HSE gives cubic mercuric telluride (F-43m, no. 216) a mean atomic volume of 35.4 Å3/atom. When it is measured, the volume is 33.85 Å³/atom (diffraction).
rMS-RPBEl predicts that Si4GeC3 (P-43m, no. 215) (-1.6% (001) biaxial strain) has a mean atomic volume of 12.6 Å3/atom.
GGA-PBEsol predicts that TaTiRu3 (Cmcm) has a mean atomic volume of 14.7 Å3/atom.
Vashishta (force field) gives wurtzite InP (P63mc) (-2.4% biaxial strain in the (11-20) plane) a mean atomic volume of 25.2 Å3/atom. Experimentally, unstrained InP (F-43m) has a volume of 25.03 Å³/atom (diffraction).
HSE12s+SOC predicts that In4BAs2PSb2 (Cm, no. 8) has a mean atomic volume of 26.6 Å3/atom.
optPBE-vdW gives TaNb3Rh4In2 (Amm2) a mean atomic volume of 17.4 Å3/atom.
Stillinger-Weber (force field) predicts that CdZn2S2Se (Cmc2_1, no. 36) has a mean atomic volume of 22.5 Å3/atom.
N12 gives Nb6CN5 (Amm2) a mean atomic volume of 11.2 Å3/atom.
r²SCAN gives TlCdRhCl6 (P312, no. 149) (+0.5% (10-10) biaxial strain) a mean atomic volume of 28.7 Å3/atom.
MACE-MPA-0 (machine-learned potential) gives LiAuP2 (Cm, no. 8) a mean atomic volume of 19.9 Å3/atom.
GGA-PBEsol gives Li2InScSe3S (P1, no. 1) a mean atomic volume of 24.9 Å3/atom.
r²SCAN predicts that NbPd4 (I4/m) has a mean atomic volume of 15.2 Å3/atom.
EAM (force field) predicts that Pd2Ni (I4/mmm, no. 139) (under uniaxial strain of +1% in the [001] direction) has a mean atomic volume of 13.7 Å3/atom.
GGA-PBEsol predicts that Ta4Mo (R-3m, no. 166) (under uniaxial strain of +0.75% in the [11-20] direction) has a mean atomic volume of 17.1 Å3/atom.
r²SCAN0 predicts that Y3Sc2InN6 (C2/m, no. 12) has a mean atomic volume of 13.1 Å3/atom.
HSE predicts that chalcopyrite AGS has a mean atomic volume of 21.8 Å3/atom. Experiment gives it a volume of 21.15 Å³/atom (diffraction).
r²SCAN gives NaAu (Cmcm) a mean atomic volume of 20.1 Å3/atom.
r²SCAN gives Mg3ZrAu4 (Im-3m, no. 229) a mean atomic volume of 18.3 Å3/atom.
MS2 gives MoRuAl (I4mm, no. 107) a mean atomic volume of 14.1 Å3/atom.
r²SCAN predicts that Mg2SnGeN4 (Pmn21) (-1.5% uniaxial strain along [100]) has a mean atomic volume of 12.6 Å3/atom.
HISS gives Y2HfC3 (I4/mmm, no. 139) a mean atomic volume of 14.8 Å3/atom.
DFT-LDA gives MgHf3N4 (Pm-3m, no. 221) a mean atomic volume of 10.9 Å3/atom.
GAM gives gamma-TiCu (P4/nmm, no. 129) (-2.4% (100) biaxial strain) a mean atomic volume of 14.5 Å3/atom. Experiment gives unstrained TiCu (P4/nmm) a volume of 14.22 Å³/atom (diffraction).
GGA-PBEsol predicts that LiNbO3-type ZnGeO3 (R3c) has a mean atomic volume of 9.6 Å3/atom.